First-principles data

At the DFT-r2SCAN level, Th$_{5}$Sb$_{3}$ (thorium antimonide) [P6$_{3}$/mcm, hexagonal] shows a V/N of 30.8 A^3/atom. According to DFT-PBEsol, Ta$_{6}$AuCu intermetallic [Pm$\bar{3}$, cubic] has a crystal density of 16.58 g/cm³, an average distance from each atom to its closest neighbor of 2.630 Å, a cell length a of 5.128 Å and an average nearest-neighbor distance at the 12-coordinate Cu site of 2.864 Å. At the DFT-PBEsol level, ordered NiGe$_{0.5}$Si$_{0.5}$ [Pmc2$_{1}$, orthorhombic] (+3% [100] uniaxial strain, lateral dimensions fixed) shows an average distance from each atom to its closest neighbor of 2.307 Å, a minimum first-shell distance around Ge of 2.332 Å and a maximum distance from Ge to its first-shell neighbors of 2.445 Å. According to DFT-PBE, In$_{2}$GeSiO$_{7}$ [Cm, monoclinic] (+2.4% (001) biaxial strain) has a maximum distance from Ge to its first-shell neighbors of 1.774 Å and a strain along the (001) plane normal of -2.507 %. According to DFT-PBEsol, ScIn$_{2}$AlN$_{4}$ (scandium indium aluminum nitride) [P3m1, trigonal] (fixed ScIn$_{2}$GaN$_{4}$ cell) has a softest optical mode frequency at q = 0 (negative if unstable) of 69.54 cm⁻¹. At the DFT-PBEsol level, FeRhNi$_{2}$ intermetallic [F$\bar{4}$3m, cubic] (fixed FeCoNi$_{2}$ cell) shows an average distance from each atom to its closest neighbor of 2.403 Å and an average nearest-neighbor distance at the 8-coordinate Rh site of 2.403 Å. According to DFT (LDA), Mo$_{3}$SnS$_{8}$ (molybdenum tin sulfide) [Imm2, orthorhombic] (+0.75% (010) biaxial strain) has an average DOS within approximately ±0.4 eV of the Fermi level of 0.226 states/eV per atom. At the PW91 level, CsCl-type RuSc shows an average DOS within approximately ±0.2 eV of the Fermi level of 0.913 states/eV per atom and a Fermi-surface average of v$_{F}$ of 5.252 10⁵ m/s. According to DFT-PBEsol, ZrTi2N3 [P-3m1] has an average DOS within approximately ±0.2 eV of the Fermi level of 0.361 states/eV per atom. According to DFT-r2SCAN, ordered W$_{0.5}$Mo$_{0.5}$O$_{3}$ [P4mm, tetragonal] has a theoretical minimum vertical band gap of 0.491 eV. According to WC, a 2D sheet of LaYTe$_{6}$ (lanthanum yttrium telluride) has an E$_{vac}$ − E$_{F}$ of 5.17 eV. At the DFT (LDA) level, Ga$_{3}$B$_{3}$N$_{5}$As [P3m1, trigonal] shows an average DOS within approximately ±0.4 eV of the Fermi level of 0.117 states/eV per atom. At the PBE0@PBE level, SnGe2SiO8 [C2/m] (-1.5% biaxial strain in the (001) plane) shows a theoretical E$_{g}$ of 5.16 eV. According to DFT-r2SCAN, MgGeN$_{2}$ [R3m, rhombohedral] (+0.8% (0001) biaxial strain) (remark: without LO-TO splitting) has a highest Γ-point phonon frequency of 829 cm⁻¹. At the DFT-HSE06 level, half-Heusler YNiBi [F-43m] shows a theoretical E$_{g}$ of 0.32 eV. At the DFT-PBEsol level, ordered PbS$_{0.5}$Se$_{0.5}$ [P3m1, trigonal] shows a ΔH$_{f}$ of -0.42 eV atom⁻¹. At the DFT-PBE level, a 2D sheet of ordered In$_{0.5}$Ga$_{0.5}$Se shows an electron affinity χ of 4.42 eV. According to PW91, TiNbN$_{2}$ (titanium niobium nitride) [R$\bar{3}$m, rhombohedral] has an average DOS within approximately ±0.2 eV of the Fermi level of 0.433 states/eV per atom and a Fermi-surface average of v$_{F}$ of 7.054 10⁵ m/s. At the PET-OMat-S (machine-learned potential) level, ordered Sn$_{0.25}$Si$_{0.25}$Ge$_{0.5}$ [P3m1, trigonal] (remark: without LO-TO splitting) shows a highest Γ-point phonon frequency of 365 cm⁻¹. According to DFT-r2SCAN, MoRu$_{9}$ intermetallic [P$\bar{6}$m2, hexagonal] (-1.5% (0001) biaxial strain) (remark: doubtful) has a strain-induced change in total energy of 13.83 meV per atom. According to WC, a 2D sheet of ZrSSe (remark: doubtful) has an ionization potential (IP) of 5.61 eV. According to CHGNet 0.3.0 (machine-learned potential), rock-salt TaC [Fm$\bar{3}$m, cubic] has a V/N of 11.3 A^3/atom. In experiments on it, the volume is 11.04 Å³/atom (diffraction). According to DFT-PBE, a 2D sheet of ordered PtSe$_{0.5}$Te$_{0.5}$ (remark: doubtful) has an E$_{vac}$ − E$_{F}$ of 4.54 eV. At the DFT-PBEsol level, HfZr3Se8 [I-42m] shows a V/N of 23.3 A^3/atom.